Compound & Space group & System & Functional & Remark & Average volume per atom [Å³/atom] & experiment \\
\hline
MgGa & C2/m & -0.8% uniaxial strain along [001] & vdW-DF-cx & - & 20 & unstrained MgGa (I41/a): volume 19.16 Å³/atom (diffraction) \\
PbSnCs2Se6 & P1 & under biaxial strain of -2% in the (001) plane & DFT-r2SCAN & - & 36 & - \\
Ir6Y2B & Fm-3m & under biaxial strain of -1% in the (001) plane & DFT-HSE06 & - & 15 & - \\
YbNaO2 & R-3m & - & DFT-HSE06 & - & 13 & - \\
BiBaF6 & R-3m & 2 GPa & DFT-PBEsol & - & 16 & - \\
TaW3SSe7 & P3m1 & - & rev-vdW-DF2 & - & 21 & - \\
Al4CuRu2 & I4/mmm & - & r2SCAN+rVV10 & - & 14 & - \\
Zn2Sn4S3Se3 & C2/m & 3 GPa & DFT-PBEsol & - & 21 & - \\
MnNi2Mg3 & P4/mmm & - & DFT-r2SCAN & not the ground state & 15 & - \\
C15 CaNi2 & Fd-3m & - & HSEsol & - & 15 & - \\
CdMgSeTe & R3m & - & PET-MAD-S 1.6 (machine-learned potential) & - & 31 & - \\
Ca3La6BC2Pb3 & C2/m & - & DFT-r2SCAN & - & 28 & - \\
Zr7HfC4As & R3m & - & DFT-HSE06 & - & 18 & - \\
GeSi5 & C222 & - & GFN1-xTB (tight binding) & - & 22 & - \\
Ca5Se4Te & I4/m & - & DFT-PBEsol & - & 27 & - \\
copper thiochromite & I41/amd & under biaxial strain of -1% in the (001) plane & SevenNet-0 (machine-learned potential) & - & 17 & unstrained CuCr2S4 (Fd-3m): volume 16.88 Å³/atom (diffraction) \\